First-principles data

formula, space group, theory, mean atomic volume [Å³/atom], expt.
Ba(IO3)2·H2O, C2/c, revPBE, 17.6, volume 14.91 Å³/atom (diffraction)
Zr₂Ag, I4/mmm, LAK, 22.7, volume 21.08 Å³/atom (diffraction)
Heusler Ru₂MnGa, Fm-3m, B3LYP, 13.8, -
C15 LaRu₂, -, DFT-PBE, 19.1, volume 19.05 Å³/atom (diffraction)
SnGeS₃, P2₁/c, DFT-HSE06, 28.3, volume 24.47 Å³/atom (diffraction)
MnP-type iridium monosilicide, Pnma, "PET-MAD (a learned potential that was trained on r²SCAN), at its own relaxed structure and not DFT's", 14.4, volume 13.99 Å³/atom (diffraction)
stannite Cu2CdSnSe4, I-42m, DFT-PBE, 25.4, volume 24.26 Å³/atom (diffraction)
stannite CZTSe, -, DFT-r2SCAN, 23.1, volume 22.93 Å³/atom (diffraction)
α-bismuth triselenide, -, rVV10, 30.1, volume 28.38 Å³/atom (diffraction)
ferrous metasilicate, Pbca, DFT-r2SCAN, 10.9, volume 10.94 Å³/atom (diffraction)
orthorhombic calcium chloride, Pnnm, revPBE, 30.5, volume 28.09 Å³/atom (diffraction)
D022 NbAl3, I4/mmm, "PET-MAD (a learned potential that was trained on r²SCAN), at its own relaxed structure and not DFT's", 15.8, -